DFT results

| Formula | Space group | Case | expt. | Method | Remark | Result |
|---|---|---|---|---|---|---|
| Ba2CuB6O12 | R-3 | - | - | rev-vdW-DF2 | - | largest local magnetic moment (spin contribution) 0.665 μ_B |
| Cs<sub>2</sub>SnGeBr<sub>6</sub> | P4/m, tetragonal | +1.6% biaxial strain in the (100) plane | - | GGA-PBEsol | - | ΔE vs. the undeformed cell 2.094 meV per atom; direction-averaged in-plane stress σ<sub>ip</sub> (positive for tension) 0.608 GPa |
| Tl<sub>2</sub>SnSe<sub>3</sub> | P-1, triclinic | on the lattice of K2SnSe3 | - | DFT-LDA | doubtful | directionally averaged hole effective mass (harmonic mean) 0.462 m0 |
| Hf3ZrS6Se2 | Pm | +3% biaxial strain in the (001) plane | - | DFT-LDA | - | directionally averaged hole effective mass (harmonic mean) 0.517 m0; ΔE vs. the undeformed cell 19.63 meV per atom; direction-averaged in-plane stress σ<sub>ip</sub> (positive for tension) 4.724 GPa |
| Li3CuNi4O8 | C2/m | - | - | PBE+U | - | volume per atom 8.9 A^3/atom |
| NbNO | I41md | - | - | rSCAN | doubtful: it includes the strain energy of another functional's geometry | ΔE relative to P21/c 84.29 meV per atom |
| α-Ta5Si3 | I4/mcm | -1% biaxial strain in the (001) plane | unstrained Ta5Si3 (I4/mcm): volume = 15.44 Å³/atom (diffraction) | DFT-LDA | - | volume per atom 15.2 A^3/atom |
| ZnIn<sub>2</sub>PbO<sub>6</sub> | P-6m2, hexagonal | - | - | r²SCAN | - | volume per atom 13.2 A^3/atom |
| kyanite (Al<sub>2</sub>SiO<sub>5</sub>) | P-1, triclinic | at 3 GPa | - | PBEsol+D3 | - | directionally averaged hole effective mass (harmonic mean) 2.401 m0 |
| Sr<sub>2</sub>HfSnO<sub>6</sub> | P4/mmm, tetragonal | - | - | GGA-PBEsol | - | volume per atom 13.6 A^3/atom |
| ordered Mg<sub>0.5</sub>Zn<sub>0.5</sub>O | Cmmm, orthorhombic | -1.6% biaxial strain in the (001) plane | - | r²SCAN | without LO-TO splitting | highest phonon wavenumber at q = 0 (without LO–TO splitting) 613 cm-1 |
| NiSc | Pm-3m, cubic | -3% biaxial strain in the (001) plane | - | DFT-LDA | without LO-TO splitting | highest phonon wavenumber at q = 0 (without LO–TO splitting) 210 cm-1 |
| Cs<sub>2</sub>CrV<sub>4</sub>O<sub>13</sub> | Cm, monoclinic | - | - | PBE+U | - | largest local magnetic moment (spin contribution) 2.030 μ_B |
| Ga<sub>2</sub>Ge<sub>2</sub>Te<sub>5</sub> | P-3m1, trigonal | on the lattice of Sc2Ge2Te5 | - | rVV10 | - | average nearest-neighbor distance 2.901 angstrom; average of the 6 shortest interatomic distances from the Ga site 3.008 angstrom |
| body-centered tetragonal In | - | - | density = 7.31 g/cm³ (A6, 298 K) | DFT-LDA | - | density 7.747 g/cm³; average nearest-neighbor distance 3.238 angstrom |
| Ti2TaNbRu4 | P4/mmm | - | - | LDA (VWN) | doubtful | density of states within about 0.2 eV of the Fermi energy 0.880 states/eV per atom |
| VSnSe<sub>2</sub>S<sub>2</sub> | P3m1, trigonal | - | - | DFT-LDA | - | net magnetic moment μ 0.17 μB per atom |
| tetragonal SnO | - | +2.4% biaxial strain in the (001) plane, other dimensions held | unstrained SnO (P4/nmm): smallest direct gap = 2.27 eV | optB88-vdW | - | calculated smallest valence-to-conduction band gap at the same k-point 1.839 eV |
| GeSi<sub>5</sub>C<sub>5</sub>Sn | R3, rhombohedral | +1% biaxial strain in the (0001) plane | - | GGA-PBE | - | ε<sub>s</sub> 13.0 |
| TiMo<sub>3</sub>N<sub>4</sub> | P2/m, monoclinic | - | - | r²SCAN | - | density 8.207 g/cm³; average nearest-neighbor distance 2.150 angstrom; a 4.935 angstrom; b-axis lattice constant 2.857 angstrom; unit cell dimension c 5.621 angstrom; β (conventional cell) 90.14 deg |
| rock-salt LiCl | Fm-3m | - | volume = 17.00 Å³/atom (diffraction) | SCAN | - | volume per atom 16.7 A^3/atom |
| ordered Sn<sub>0.2</sub>Si<sub>0.3</sub>Ge<sub>0.5</sub> | Imm2, orthorhombic | +1.5% uniaxial strain along [010] | - | GGA-PBEsol | - | ΔE vs. the undeformed cell 1.864 meV per atom; longitudinal stress in uniaxial tension (+) or compression (−) 1.702 GPa |
| Na<sub>2</sub>LiS<sub>3</sub> | Amm2, orthorhombic | -1% biaxial strain in the (001) plane | - | r²SCAN | - | calculated energy band gap 0.85 eV |
| Hf6TaCr3B8 | P6/mmm | - | - | GGA-PBE | - | largest local magnetic moment (spin contribution) 0.480 μ_B |